Simulation summary

## CsTiBr3 (space group P63/mmc), +3% biaxial strain in the (0001) plane
r²SCAN results
remark: doubtful: the k-mesh, or the interpolation on it, may be too coarse
max. atomic spin moment ms: 1.131 μB

## Ba1 Cu1 F4 (space group Cmc2_1)
rSCAN results
max. atomic spin moment ms: 0.779 μB

## TiVO4 (space group Pmn21)
PBE+U results
max. atomic spin moment ms: 1.000 μB

## Br1 Co1 P1 Rb1 (space group Cc)
GGA-PBE results
max. atomic spin moment ms: 1.510 μB

## V2GeO4F2 (space group Pnma)
vdW-DF-C09 results
max. atomic spin moment ms: 1.815 μB

## Cu1 O7 V3 (space group R-3)
PBE+U results
max. atomic spin moment ms: 0.940 μB

## Mo2 Re1 S8 W1 (space group P3m1), +2% biaxial strain in (0001), no Poisson relaxation
PBE+D3(BJ) results
max. atomic spin moment ms: 0.435 μB
strain energy: 7.735 meV atom⁻¹
⟨σ∥⟩ (tension positive): 4.023 GPa

## Al1 Fe1 O3 (space group R32), at 6 GPa
GGA-PBEsol results
max. atomic spin moment ms: 3.305 μB

## Bi2 Mn1 Se4 (space group C2/m), -0.5% (001) biaxial strain
GGA-PBE results
max. atomic spin moment ms: 4.680 μB
experiment: unstrained Bi2 Mn1 Se4 (C2/m): ordered moment = 3.45 μB (single crystal, for Mn, 4.2 K, single-crystal neutron diffraction)

## Fe3 Li3 O8 Pd1 (space group R-3m), +1.6% biaxial strain in (0001), no Poisson relaxation
r²SCAN results
max. atomic spin moment ms: 4.120 μB
strain energy: 5.106 meV atom⁻¹
⟨σ∥⟩ (tension positive): 5.536 GPa

## La2FeAlO6 (space group Fm-3m)
GGA-PBE results
max. atomic spin moment ms: 3.949 μB

## La1 Mn3 O7 Sr1 (space group P2_1)
r²SCAN results
max. atomic spin moment ms: 3.670 μB